- tetragonal La2Ga4Si4ON (P4/mmm, tetragonal): MS1 density of states within about 0.4 eV of the Fermi energy 0.425 states/eV per atom
- hexagonal CaPdO3 (P6_3/mmc, hexagonal): DFT-HSE06 theoretical band-gap energy 3.07 eV
- orthorhombic Fe7Ni (Cmmm, orthorhombic): DFT-r2SCAN (remark: doubtful: it includes the strain energy of another functional's geometry) formation energy per atom 0.02 eV atom⁻¹
- NaAgCrO4 (I-4): PET-MAD-S 1.6 (machine-learned potential) K0 37 GPa
- monoclinic Al2Ga2N2PAs (Pm, monoclinic): DFT-r2SCAN density 4.360 g/cm^3, average nearest-neighbor distance 2.070 angstrom
- hexagonal SrSi4O9 (P-6c2, hexagonal): DFT-r2SCAN K0 146 GPa
- rhombohedral YOF (R-3m, rhombohedral): HSE06+D3(BJ) theoretical direct band gap 6.603 eV; vs measured: band gap = 7.2 eV (powder)
- trigonal Al6NP4As (P3m1, trigonal), pressure: 4 GPa: DFT-PBEsol median optical transition energy E_med 4.821 eV
- hexagonal WSe2 (P-6m2, hexagonal), under +3.6% shear between [11-20] and [1-100]: rev-vdW-DF2 (remark: doubtful) electron band mass 0.52 m₀
- TaTiVHfS8 (P2/m): rev-vdW-DF2 density of states within about 0.4 eV of the Fermi energy 0.401 states/eV per atom, spin polarisation in the vicinity of the Fermi level 32.32 %, max. atomic spin moment ms 1.260 Bohr magnetons
- Li4NiN2 (Immm): DFT-r2SCAN (remark: not the ground state; doubtful: two programs disagree under PBEsol) cell parameter along the c axis 9.698 angstrom, Ni-site bond length averaged over the 2 nearest neighbours 1.739 angstrom
- LiFeO2 (I41/amd), spins parallel: DFT-PBEsol (remark: doubtful) magnetization M 0.68 Bohr magnetons per atom
- rhombohedral Fe6IrSi (R-3m, rhombohedral): r2SCAN+rVV10 (remark: doubtful: it includes the strain energy of another functional's geometry) formation energy per atom -0.16 eV atom⁻¹
- triclinic CuAg3Hg2Si2S8 (P1, triclinic), pressure: 0.5 GPa: DFT-HSE06 volume 21.6 Å3/atom
- rhombohedral Pd2S3 (R-3, rhombohedral): PET-OMAD-S (machine-learned potential) minimum optical phonon frequency ω_min at the Γ point (imaginary modes negative) 105.3 1/cm
- cubic Mn3Sn (Fm-3m, cubic), uniaxially strained by -4.5% along [001]: r2SCAN+rVV10 (remark: not the ground state; doubtful) orbital moment m_orb of the most strongly magnetic element 0.008 Bohr magnetons, energy relative to the unstrained structure 1.142 meV/atom, uniaxial stress σ (positive in tension) -0.847 GPa
- trigonal Hf3SSe3Te2 (P3m1, trigonal): TM density of states within about 0.2 eV of the Fermi energy 0.212 states/eV per atom
- hexagonal Ti2FeN (P6_3/mmc, hexagonal), with the lattice vectors of Hf2FeN: DFT-PBEsol spin polarisation in the vicinity of the Fermi level -13.76 %, max. atomic spin moment ms 2.088 Bohr magnetons, orbital moment m_orb of the most strongly magnetic element 0.081 Bohr magnetons
- trigonal CGe13Si2 (P3m1, trigonal), -1% (0001) biaxial strain: DFT-r2SCAN theoretical band-gap energy 0.00 eV
- cubic RbFeCl3 (Pm-3m, cubic): DFT (LDA) magnetization M 0.00 Bohr magnetons per atom
- rhombohedral FeIr4Si2 (R-3m, rhombohedral): TPSS density of states within about 0.2 eV of the Fermi energy 0.341 states/eV per atom, spin polarisation in the vicinity of the Fermi level -3.86 %, max. atomic spin moment ms 3.044 Bohr magnetons
- tetragonal BaLaTi2O6 (P4/mmm, tetragonal): SCAN density of states within about 0.2 eV of the Fermi energy 0.273 states/eV per atom
- alpha-MoB: PET-OMat-S (machine-learned potential) shear modulus (VRH average) 166.1 GPa, Young's modulus (Voigt–Reuss–Hill average) 419.5 GPa, elastic constant C11 494.8 GPa, elastic constant C12 189.9 GPa, elastic constant C13 199.9 GPa, elastic constant C33 481.8 GPa; vs measured: Young's modulus = 345 GPa (α, 298 K)
- Ca2Zn7Al (P-4m2), on the lattice of Sr2Zn7Al: DFT-HSE06 theoretical band-gap energy 0.00 eV